Simulation summary

YbZn2As2 [P-3m1]
functional: PBEsol
volume per atom: 19.8 Å3/atom

ZrRu2Ge2 [I4/mmm]
functional: MS-PBEl
volume per atom: 16.5 Å3/atom

TaRh2 [Cmcm]
functional: r2SCAN+D3(BJ)-ATM+SOC
volume per atom: 14.9 Å3/atom

In3P2As [P63mc]
functional: PET-OMat-S (machine-learned potential)
volume per atom: 27.5 Å3/atom

ScAu2Si [Cmcm]
functional: r2SCAN
volume per atom: 17.5 Å3/atom

Ti2V3Mo2 [C2/m]
functional: HSE06
volume per atom: 14.6 Å3/atom

V2Mo2Si7Ge [Cm]
functional: BEEF-vdW
volume per atom: 13.4 Å3/atom

PdAuIn2 [P4/mmm]
functional: PBEsol
volume per atom: 18.3 Å3/atom

SrScAu2Zn2 [C2/m]
functional: r2SCAN
volume per atom: 21.5 Å3/atom

Ti7Cr6 [R-3m]
functional: PBEsol
volume per atom: 13.9 Å3/atom

ScFe6Ge4 [R-3m]
functional: PET-OMat-S (machine-learned potential)
remark: not the ground state
volume per atom: 13.5 Å3/atom

Co3Zn [R-3m]
functional: r2SCAN
volume per atom: 11.4 Å3/atom

Y2PdGe [P21/m]
functional: r2SCAN
volume per atom: 23.0 Å3/atom

Sc4N2O3 [C2/m]
functional: r2SCAN
volume per atom: 12.5 Å3/atom

Co4PdPt4Ni4 [I4/m]
functional: EAM (force field)
volume per atom: 12.3 Å3/atom

2H-Si
functional: PET-MAD-S 1.6 (machine-learned potential)
volume per atom: 20.2 Å3/atom
measured: Si (Fd-3m): volume = 20.02 Å³/atom (diffraction)

Pt3S2Se2Te2 [Cm]
functional: PBEsol
volume per atom: 20.6 Å3/atom

TaVB2 [Pm]
functional: PBEsol
volume per atom: 10.1 Å3/atom

Cu2Ta3NbSb6 [Fmm2]
functional: mBEEF
volume per atom: 19.0 Å3/atom

CdSiPAs [Cc]
functional: r2SCAN
volume per atom: 22.5 Å3/atom

Fe6Al3InSi6 [P1]
functional: SevenNet-0 (machine-learned potential)
volume per atom: 12.6 Å3/atom

MoW3Te8 [Pm]
functional: HSE06+D3(BJ)
volume per atom: 23.5 Å3/atom

WTi3C4 [I4/mmm]
functional: PET-OMat-S (machine-learned potential)
volume per atom: 10.2 Å3/atom

FeCo3Pt2Ni6 [Immm]
functional: r2SCAN
volume per atom: 11.6 Å3/atom